Simulation summary

ZrNbC (zirconium niobium carbide) in R3m by DFT-r2SCAN → in-plane ρ_0 × λ (⊥ c) 12.59 10⁻¹⁶ Ω m², out-of-plane (c-axis) ρλ product 8.812 10⁻¹⁶ Ω m²
ZB InP, uniaxial strain ε = +1% along [111] by GFN1-xTB (tight binding) → cell volume per atom 26.8 Å³/atom [measured: unstrained InP (F-43m): volume = 25.03 Å³/atom (diffraction)]